{"compound": "ZrNiO3", "space_group": "R-3", "system": "+1.5% biaxial strain in the (10-10) plane", "method": "PBEsol+SOC", "magnetization M [μ_B/atom]": 0.40}
{"compound": "NiCu3La6", "space_group": "Amm2", "system": "+1% uniaxial strain along [010], other dimensions held", "method": "DFT-r2SCAN", "min. optical phonon freq. at Γ (imag. as negative) [cm^-1]": -34.14}
{"compound": "Al2Ga2In3P7", "space_group": "I-4m2", "method": "DFT-HSE06", "calculated band-gap energy [eV]": 2.07}
{"compound": "HgZn3S3Se", "space_group": "Amm2", "method": "Stillinger-Weber (force field)", "average volume per atom [A^3/atom]": 21.9}
{"compound": "Ga2In2AsP2Sb", "space_group": "P2", "method": "PET-OMat-S (machine-learned potential)", "bulk modulus B [GPa]": 54}
{"compound": "SnGeSi4", "space_group": "P3m1", "system": "at 4 GPa", "method": "GFN1-xTB (tight binding)", "average volume per atom [A^3/atom]": 22.8}
{"compound": "NiCaBa", "space_group": "P21/m", "system": "-2% uniaxial strain along [100]", "method": "DFT-r2SCAN", "length of lattice vector a [angstrom]": 6.004, "b [angstrom]": 4.226, "cell parameter along the c axis [angstrom]": 8.430, "D_calc [g cm⁻³]": 3.725, "mean nearest-neighbour distance [angstrom]": 2.814, "shortest Ni–neighbor distance in the first coordination shell [angstrom]": 2.446}
{"compound": "AsS2", "space_group": "C2/m", "method": "DFT (LDA)", "calculated band-gap energy [eV]": 0.88}
{"compound": "Na2LiRhH6", "space_group": "P-3m1", "system": "+1.6% biaxial strain in the (0001) plane", "method": "DFT-HSE06", "calculated band-gap energy [eV]": 4.07}
{"compound": "Al2Ga2N3As", "space_group": "P3m1", "system": "+3% biaxial strain in the (0001) plane", "method": "DFT-r2SCAN", "min. optical phonon freq. at Γ (imag. as negative) [cm^-1]": 69.67}
{"compound": "Sr3PbSe4", "space_group": "P4/mmm", "system": "+1% biaxial strain in the (001) plane, other dimensions held", "method": "DFT-r2SCAN", "min. optical phonon freq. at Γ (imag. as negative) [cm^-1]": -31.22, "direction-averaged optical dielectric constant": 6.697, "polarization-averaged long-wavelength refractive index": 2.588}
{"compound": "Rb3OI", "space_group": "Pm-3m", "method": "WC", "formation energy [eV/atom]": -1.27}
{"compound": "Hg3CdSeTe3", "space_group": "Amm2", "method": "HSE03", "average volume per atom [A^3/atom]": 34.0}
{"compound": "Ba2CuNiO4", "space_group": "C2/m", "system": "-3% biaxial strain in the (001) plane", "method": "TASK", "magnetization M [μ_B/atom]": 0.12}
{"compound": "AgInSn", "space_group": "R-3m", "method": "PET-OMAD-S (machine-learned potential)", "formation energy [eV/atom]": 0.04}
{"compound": "Co3AlNi2", "space_group": "P3m1", "method": "PET-OMat-S (machine-learned potential)", "G_H [GPa]": 85.73, "E_Hill [GPa]": 219.8, "c11 [GPa]": 279.5, "c12 [GPa]": 118.9, "c13 [GPa]": 94.80, "c33 [GPa]": 339.3}
{"compound": "Mg2Se3S", "space_group": "Pm", "method": "PET-MAD-S 1.6 (machine-learned potential)", "average volume per atom [A^3/atom]": 23.5}
{"compound": "MgSr4Se5", "space_group": "R-3m", "method": "DFT-PBEsol", "bulk modulus B [GPa]": 48}
{"compound": "Mg3BeTeS3", "space_group": "R3m", "method": "GAM", "formation energy [eV/atom]": -0.66}
{"compound": "SnO2", "space_group": "I-4", "method": "vdW-DF2", "average volume per atom [A^3/atom]": 25.1, "expt.": "SnO2 (P42/mnm): volume = 11.92 Å³/atom (diffraction)"}
{"compound": "Zn3BeSeTeS2", "space_group": "Pmm2", "method": "DFT-HSE06", "remark": "doubtful", "harmonic average of the effective mass of holes over crystal directions [m_0]": 0.460}
{"compound": "Ga3InP4", "space_group": "Pm", "system": "at 3 GPa", "method": "DFT-HSE06", "remark": "without LO-TO splitting", "highest phonon wavenumber at q = 0 (without LO–TO splitting) [cm^-1]": 404}
{"compound": "Zn4CdSe2Te3", "space_group": "R3m", "system": "+2% uniaxial strain along [1-100], other dimensions held", "method": "DFT-HSE06", "min. optical phonon freq. at Γ (imag. as negative) [cm^-1]": 27.91}
{"compound": "Ba2SbBr", "space_group": "P4/mmm", "system": "on the lattice of Sr2SbBr", "method": "AM05", "remark": "without LO-TO splitting", "highest phonon wavenumber at q = 0 (without LO–TO splitting) [cm^-1]": 159}